According to HSE06, ZnLiY4 [P4/mmm] (remark: without LO-TO splitting) has a highest Γ-point phonon frequency of 346 cm-1.
At the rev-vdW-DF2 level, PtSnZrS4Se2 [Cm] shows a theoretical Eg of 0.3 eV.
According to MACE-MPA-0 (machine-learned potential), Ir2WTi3 [P4/mmm] has a ΔEf of -0.6 eV per atom.
At the SevenNet-0 (machine-learned potential) level, InZn3Zr2 [Pmm2] (remark: without LO-TO splitting) shows a highest Γ-point phonon frequency of 211 cm-1.
According to r2SCAN, CsCl-type GaRu has an atomic volume of 14 Å³/atom. In the lab, GaRu (Pm-3m) shows a volume of 13.64 Å³/atom (diffraction).
At the HSEsol+SOC level, VMoCr2N4 [P3m1] ((0001)-plane biaxial strain: +2.4%) shows an atomic volume of 9 Å³/atom.
According to HSEsol, Cu3AsSe4 [P-43m] has an atomic volume of 21 Å³/atom.
At the HSE06 level, SiGe [P63mc] (+1% biaxial strain in the (10-10) plane) shows a theoretical lowest direct band-gap energy E_dir of 1.254 eV, a ΔE vs. the undeformed cell of 2.621 meV atom⁻¹ and an average in-plane stress (σxx + σyy)/2 (tensile > 0) of 1.941 GPa.